Computed values

PBEsol run on Sc3InN4 (space group Cmmm, #65), substitutional O on the N site (site 3 of 4), 1 in 16 finished: calculated maximum gap around the Fermi energy = 0.726 eV, calculated gap between the highest occupied and lowest unoccupied levels = 0.000 eV
HSE06 run on Ga2SSe2 (space group I41md, #109), substitutional Si on the Ga site, 1 in 12 finished: calculated maximum gap around the Fermi energy = 1.928 eV, calculated gap between the highest occupied and lowest unoccupied levels = 0.000 eV
HSE06 run on NiC2N2S2 (space group C2/m, #12) finished: calculated maximum gap around the Fermi energy = 2.806 eV, calculated gap between the highest occupied and lowest unoccupied levels = 2.806 eV, highest spin moment of any atom = 1.602 μ_B [experiment: band gap 2.5 eV (powder, diffuse reflectance), ordered moment 1.75 μB (for Ni, at 1.5 K, by neutron diffraction, on a powder)]
r2SCAN+D3(BJ)-ATM run on SrTa2O6 (space group Pnma), Ca substituting for Sr, 1 in 4 finished: calculated maximum gap around the Fermi energy = 3.863 eV, calculated gap between the highest occupied and lowest unoccupied levels = 3.863 eV [experiment: undoped SrTa2O6 (orthorhombic, Pnma): band gap 4.4 eV]